1. Sc2S3 (Pnma): HISS calculated band gap 1.23 eV [experiment: Sc2S3 (Fddd): band gap 2.53 eV (powder, diffuse reflection spectroscopy)]
2. Mg4TeSe3 (Pm-3m): DD-PBE0 calculated band gap 1.99 eV
3. PdAuNiSn2 (P3m1): PBEsol lowest optical phonon at the zone centre (negative if imaginary) 61.21 cm⁻¹
4. Ag2ZnTiS3Te (Cm): PBEsol (remark: doubtful: the gap is so narrow that the bands may be inverted) mean electron mass 1.26 electron masses
5. ScPd2Mg2 (P-3m1): PBEsol bulk modulus 83 GPa
6. Sn2PdTeS4Se (P1): LDA hole mass (harmonic mean over directions) 0.423 m_e
7. Sr2ZnTeO6 (C2/m): r²SCAN static permittivity 16.8 [experiment: static permittivity 14.1 (powder)]
8. TaTi3C4 (Pm-3m): MACE-MPA-0 (machine-learned potential) energy of formation -0.86 eV per atom